| Compound | Space group | System | Functional | Remark | Result | lab value |
|---|---|---|---|---|---|---|
| MgSnP2 | I-42d | - | PBE+D3 | - | highest zone-centre vibration of the computed cell 368.7 cm⁻¹ | - |
| Si2CGe | #26 | - | DFT (PBE) | - | density of states within about 0.2 eV of the Fermi level 0.090 states/eV per atom | - |
| Pb5Zn3O8 | #99 | antimony-on-lead substitution (Sb(Pb)) (site 1 of 5), substitution level 1/10 | PBE+D3(BJ) | - | lattice constant a 4.018 Å; lattice constant c 18.10 Å; mean distance from the doped site to its 4 nearest neighbours 2.116 Å; change in volume per atom 0.093 % | - |
| Al3Ga2In3N8 | #6 | carbon-on-nitrogen substitution (C(N)) (site 5 of 8), 6.25% C-doped | r2SCAN meta-GGA | - | lattice constant a 5.765 Å; lattice constant b 3.298 Å; lattice constant c 10.60 Å; mean distance from the doped site to its 4 nearest neighbours 2.035 Å; change in volume per atom 1.076 % | - |
| TaS2 | - | sheet | DFT-LDA | - | density of states within about 0.4 eV of the Fermi level 0.465 states/eV per atom | - |
| GaBa3N3(0001) surface | #176 | slab thickness = 8.5 Å | vdW-DF-C09 | - | calculated smallest direct gap 0.740 eV | - |
| GeSi3 | #10 | - | DFT (PBE) | - | lattice constant a 6.445 Å; lattice constant b 3.906 Å; lattice constant c 6.753 Å; density 3.065 g/cm³; mean distance to the nearest neighbour 2.378 Å; β of the conventional cell 90.02 ° | - |
| B20 chromium monosilicide(001) surface | - | slab thickness = 4.6 Å | DFT (PBE) | doubtful | mean distance to the nearest neighbour 2.262 Å; distance between the film's outermost nuclei 2.751 Å; shortest distance between two atoms 2.174 Å | - |
| Al4P3As | #38 | - | DFT (PBE) | - | lattice constant a 3.934 Å; lattice constant b 7.865 Å; lattice constant c 11.12 Å | - |
| Ga3InAs2Sb2(11-20) surface | #156 | slab thickness = 4.3 Å | r2SCAN meta-GGA | - | mean distance to the nearest neighbour 2.477 Å; distance between the film's outermost nuclei 3.237 Å; shortest distance between two atoms 2.395 Å | - |
| cubic BaSnO3 | Pm-3m | - | MACE-MPA-0 (machine-learned potential) | - | longitudinal speed of sound in a polycrystal 5.944 km/s; transverse speed of sound in a polycrystal 3.470 km/s; elastic Debye temperature 468.3 K | longitudinal speed of sound = 6.37 km/s (at 95% of full density, at room temperature, by ultrasonic pulse-echo, on a polycrystal), transverse speed of sound = 3333 m/s (cubic, single crystal, 298 K), Debye temperature = 497 K (cubic, single crystal, calorimetric, undoped, flux-grown, specific heat) |
| C (carbon) | #166 | free-standing 2D crystal, 2-layer | optB88-vdW | doubtful | work function 4.65 eV | C (graphene, P63/mmc): work function = 4.6 eV (monolayer) |
| Li4Au2SiSn | #160 | - | DFT (PBEsol) | - | lattice constant a 4.412 Å; lattice constant c 21.76 Å | - |
| AlInHgO4(11-20) surface | #160 | slab thickness = 8.4 Å | MACE-MPA-0 (machine-learned potential) | - | surface energy 0.60 J/m² | - |
| Ta2CAl(11-20) surface | #166 | slab thickness = 4.6 Å | MS2 | doubtful: it includes the strain energy of another functional's geometry | surface energy 2.76 J/m² | - |
| TiCrC2 | R-3m | - | r2SCAN meta-GGA | - | volume 9.1 Å³ per atom | - |
| TaK2SbO6 | #123 | - | optB88-vdW | - | calculated widest gap near the Fermi level 0.471 eV; calculated gap between filled and empty levels 0.471 eV | - |
| InTe | C2/m | (010) surface, 8.8 Å film | HSEsol | - | calculated band gap 1.00 eV | bulk InTe (I4/mcm): band gap = 0.22 eV (polycrystal, optical absorption) |
| Cu3Se2 | P-421m | (100) surface, 12.8 Å film | optB88-vdW | - | work function 5.65 eV | - |
| SnGe2Si7 | Cm | neutral Ge vacancy (next to 4 Si), 30-atom cell | DFT (PBE) | - | mean outward shift of the defect site's first shell of neighbours -0.315 Å; largest shift of a host atom 0.630 Å | - |
| tetragonal silicon disulfide(110) surface | #122 | slab thickness = 10.0 Å | HSE06@PBE | - | ionization potential 7.52 eV | - |
| SnTe (tin telluride) | #166 | neutral tin monovacancy (V(Sn)), +0.75% biaxial (0001) strain, 32-atom supercell, Te-rich conditions | MACE-MPA-0 (machine-learned potential) | - | defect formation energy -0.02 eV | - |
| AlGaN2 | #156 | neutral aluminum monovacancy (V(Al)), 36-atom supercell, referenced to the pure elements | PET-OMat-S (machine-learned potential) | - | defect formation energy 9.21 eV | - |
| CoRuV2Si2(100) surface | #31 | slab thickness = 7.4 Å | DFT (PBE) | - | density of states within about 0.2 eV of the Fermi level 0.829 states/eV per atom | - |
| wurtzite aluminum nitride | #186 | neutral nitrogen monovacancy (V(N)), 36-atom supercell at -0.5% (0001) epitaxial strain | WC | - | calculated widest gap near the Fermi level 2.711 eV; calculated gap between filled and empty levels 0.000 eV | undoped AlN (wurtzite, P63mc): band gap = 6.0 eV (300 K) |
| zinc-blende ZnSe(110) surface | - | slab thickness = 8.0 Å | revPBE+D3(BJ) | - | calculated smallest direct gap 2.061 eV | bulk ZnSe (F-43m): band gap = 2.8 eV (bulk) |
| AlScN2(11-20) surface | #160 | slab thickness = 9.8 Å | DFT (PBE) | - | ionization potential 4.19 eV | - |
| ZnSiCS(11-20) surface | #160 | slab thickness = 8.2 Å | DFT (PBEsol) | - | ionization potential 4.87 eV | - |
| Nb2TaHfC4 | #99 | neutral antisite hafnium on the tantalum sublattice (Hf(Ta)), 32 atoms per supercell | r2SCAN meta-GGA | - | mean outward shift of the defect site's first shell of neighbours 0.034 Å; largest shift of a host atom 0.045 Å | - |
| ZnCdS2 | #115 | indium-on-cadmium substitution (In(Cd)), 25% In-doped | mBJ | - | calculated widest gap near the Fermi level 2.244 eV; calculated gap between filled and empty levels 0.000 eV | - |
| Si3C | Imm2 | B substituting for Si (site 1 of 3), 3.33% B | GFN1-xTB (tight binding) | - | density of states within about 0.4 eV of the Fermi level 0.137 states/eV per atom | - |
| SnGe | F-43m | - | r2SCAN meta-GGA | - | density of states within about 0.4 eV of the Fermi level 0.040 states/eV per atom | - |